{"formula": "2H-S2W", "case": "atomically thin sheet, 5 layers", "xc": "rev-vdW-DF2", "electron effective mass [mₑ]": 0.56}
{"formula": "orthorhombic CSi3", "sg": "Imm2", "xc": "WC", "computed band gap Eg [eV]": 0.00}
{"formula": "LaYO3", "sg": "P21/m", "xc": "LDA", "computed band gap Eg [eV]": 3.92}
{"formula": "MoSSe", "case": "neutral Se on the S site (Se_S) in a sheet, 36-atom cell", "xc": "PBE", "remark": "doubtful", "CBM depth below vacuum [eV]": 3.69}
{"formula": "orthorhombic PtSi", "sg": "Pnma", "case": "(010) face, 7.2 Å film", "xc": "LDA", "mean density of states in a window of roughly ±0.4 eV centred on EF [states/eV per atom]": 0.395}
{"formula": "monoclinic NbS2Se2W", "sg": "Cm", "case": "atomically thin sheet, 1 layer", "xc": "r2SCAN+rVV10", "remark": "doubtful: it includes the strain energy of another functional's geometry", "formation energy [eV atom⁻¹]": -0.84}
{"formula": "Sb2Te2S", "case": "sheet", "xc": "LDA", "computed band gap Eg [eV]": 0.54}
{"formula": "orthorhombic Ge4ScV", "sg": "F222", "case": "(110) face, 8.8 Å film", "xc": "LDA", "work function Φ [eV]": 4.14}
{"formula": "RbAu4In6", "sg": "P-6m2", "case": "Cu substituting for Au (9-fold site), 25% Cu", "xc": "WC", "mean density of states in a window of roughly ±0.4 eV centred on EF [states/eV per atom]": 0.342}
{"formula": "trigonal Mg2S3SeZn2", "sg": "P3m1", "case": "neutral vacant Se site (Vac_Se), 32-atom cell", "xc": "PBEsol", "mean radial shift ⟨Δr⟩ of the defect's first neighbours (negative if inward) [Å]": -0.255, "maximum change in position of a host atom [Å]": 0.673}
{"formula": "tetragonal B2CNi2Y", "sg": "I4/mmm", "case": "(100) face, 7.0 Å film", "xc": "PBE", "work function Φ [eV]": 4.11}
{"formula": "W3Ge2Si4", "sg": "Fmm2", "case": "neutral Si vacancy (next to 5 Si and 5 W), 27-atom cell, from the pure elements", "xc": "PBEsol", "formation enthalpy [eV]": 2.81}
{"formula": "Pd", "case": "(110) face, 8.2 Å film", "xc": "PBE+rVV10L", "work function Φ [eV]": 4.89, "measured": "work function 5.07 eV ((110) face, from a review of measurements)"}
{"formula": "rutile O2Sn", "case": "(100) face, 9.7 Å film", "xc": "PBE", "CBM depth below vacuum [eV]": 6.51, "measured": "O2Sn (P42/mnm): electron affinity 4.8 eV"}
{"formula": "rhombohedral SSeW", "sg": "R3m", "xc": "RPBE", "remark": "doubtful: it includes the strain energy of another functional's geometry", "formation energy [eV atom⁻¹]": -0.53}
{"formula": "rhombohedral CGeSn2", "sg": "R3m", "case": "neutral Sn on the Ge site (Sn_Ge), 28-atom cell", "xc": "PBEsol", "mean radial shift ⟨Δr⟩ of the defect's first neighbours (negative if inward) [Å]": 0.116, "maximum change in position of a host atom [Å]": 0.146}
{"formula": "rhombohedral CdPbTe2", "sg": "R-3m", "xc": "PBE", "a-axis length [Å]": 4.491, "lattice constant c [Å]": 21.93}
{"formula": "Zn2Al3", "sg": "Immm", "case": "(010) surface, 21.3 Å film", "xc": "PBE+D3", "work function Φ [eV]": 3.92}
{"formula": "monoclinic Ag3Br4Li", "sg": "C2/m", "case": "(010) face, 8.2 Å film", "xc": "PET-MAD-S 1.6 (machine-learned potential)", "specific surface energy [J/m²]": 0.20}
{"formula": "A-type Y2O3", "sg": "P-3m1", "case": "(0001) surface, 17.4 Å film", "xc": "HSEsol", "computed band gap Eg [eV]": 5.62, "measured": "bulk Y2O3 (cubic, Ia-3): band gap 5.6 eV"}
{"formula": "monoclinic CdO3Pd", "sg": "Cc", "case": "(010) face, 21.3 Å film", "xc": "SevenNet-l3i5+D3(BJ) (machine-learned potential)", "specific surface energy [J/m²]": 0.61}
{"formula": "orthorhombic Ni3Ta", "case": "(100) face, 6.4 Å film", "xc": "PBE", "mean nearest-neighbour (NN) spacing [Å]": 2.508, "geometric slab thickness excluding atomic radii [Å]": 4.240, "minimum interatomic distance [Å]": 2.453}
{"formula": "monoclinic C3Hf2Zr", "sg": "C2/m", "xc": "PBE", "volume per atom [Å³/atom]": 12.7}
{"formula": "rhombohedral CdS2Se4Zn5", "sg": "R3", "xc": "MACE-MPA-0 (machine-learned potential)", "volume per atom [Å³/atom]": 23.5}
{"formula": "In6Se5S", "sg": "Cm", "case": "sheet, 2 layers", "xc": "PBE+D3(BJ)", "computed band gap Eg [eV]": 1.13}
{"formula": "baddeleyite-type HfO2", "case": "(001) face, 10.5 Å film", "xc": "PBEsol", "CBM depth below vacuum [eV]": 3.04, "measured": "HfO2 (phase not stated): electron affinity 2.7 eV"}
{"formula": "hexagonal CoFe", "sg": "P-6m2", "xc": "PBEsol", "mean density of states in a window of roughly ±0.2 eV centred on EF [states/eV per atom]": 1.737, "mean Fermi velocity ⟨vF⟩ [10⁵ m/s]": 2.546}
{"formula": "L12 TiZn3", "case": "(111) face, 6.7 Å film", "xc": "LDA (VWN)", "mean density of states in a window of roughly ±0.2 eV centred on EF [states/eV per atom]": 0.909}
{"formula": "Li4GeS2O2", "sg": "Cmcm", "xc": "rSCAN", "remark": "doubtful: it includes the strain energy of another functional's geometry", "formation energy [eV atom⁻¹]": -1.61}
{"formula": "Sn3Si2Ge5", "sg": "R3m", "xc": "PBEsol", "formation energy [eV atom⁻¹]": 0.07}
{"formula": "trigonal C3Ge2Si5", "sg": "P3m1", "case": "neutral vacant C site (Vac_C) (site 2 of 3), 30-atom cell, from the pure elements", "xc": "AM05", "remark": "doubtful: it includes the strain energy of another functional's geometry", "formation enthalpy [eV]": -1.61}
{"formula": "Hf4S4Se3Te", "case": "atomically thin sheet", "xc": "r²SCAN", "remark": "doubtful: it includes the strain energy of another functional's geometry", "enthalpy of mixing from the two-dimensional end members HfSTe and HfSSe of the same structure type [meV atom⁻¹]": -1.085}